{"formula": "Cu3TaTe3Se", "sg": "R3m", "xc": "DFT-r2SCAN", "high-frequency relative permittivity": 7.97, "frequency of the lowest Γ-point optical mode [1/cm]": 64, "highest phonon frequency at Γ with the non-analytical term correction [1/cm]": 272, "1/ε_∞ − 1/ε_0": 0.0046}
{"formula": "SnBrF₃", "sg": "P4/mmm, No. 123", "xc": "rev-vdW-DF2", "net magnetic moment μ [μ_B/atom]": 0.00}
{"formula": "Ruddlesden-Popper Sr2HfO4", "sg": "I4/mmm", "xc": "DFT-HSE06", "computed direct band gap [eV]": 5.44, "computed band gap including spin-orbit coupling [eV]": 5.26, "density ρ [g/cm^3]": 6.51, "ΔE vs. competing phases [meV atom⁻¹]": 24}
{"formula": "Zr(SCN)2S", "sg": "C2/m", "xc": "r2SCAN+rVV10", "ΔE vs. competing phases [meV atom⁻¹]": 343}
{"formula": "Rb₂BrF₃", "sg": "C2/m, No. 12", "xc": "r2SCAN+rVV10", "volume [Å^3/atom]": 22.7}
{"formula": "indium monosulfide", "sg": "Pbca, No. 61", "xc": "r2SCAN+rVV10", "volume [Å^3/atom]": 24.1, "measured": "InS (Pnnm): volume 23.29 Å³/atom (diffraction)"}
{"formula": "Li3Ge", "sg": "P63/mmc", "xc": "DFT-r2SCAN", "width of the transparency window above the lowest plasmon [eV]": 0.00, "width of the photon-energy range with indefinite permittivity [eV]": 0.00, "CIELAB chroma C*_ab": 13, "L* value": 60, "a* (+ red, − green)": 12, "yellowness (b*)": -6}
{"formula": "AgSr₂As₂H", "sg": "P3m1, No. 156", "xc": "DFT-r2SCAN", "formation energy [eV/atom]": -0.85}
{"formula": "PtThSi₃", "sg": "I4mm, No. 107", "xc": "DFT-PBEsol", "volume [Å^3/atom]": 17.5}
{"formula": "CsMnSb", "sg": "P4/nmm", "xc": "DFT-HSE06", "computed direct band gap [eV]": 1.40}
{"formula": "ZnCs₂F₄", "sg": "I4/mmm, No. 139", "xc": "DFT-r2SCAN", "formation energy [eV/atom]": -2.84}
{"formula": "B₂SO₆", "sg": "I4̄2d, No. 122", "xc": "DFT-r2SCAN", "density ρ [g/cm^3]": 2.81, "ΔE vs. competing phases [meV atom⁻¹]": 37, "cohesive energy (E_coh) [eV/atom]": 5.52}